Cu3Au-type ScPt3 | PET-MAD (a learned potential that was trained on r2SCAN), at its own relaxed structure and not DFT's | formation energy per atom -1.12 eV atom⁻¹ [measured: formation enthalpy = -380 kJ/mol]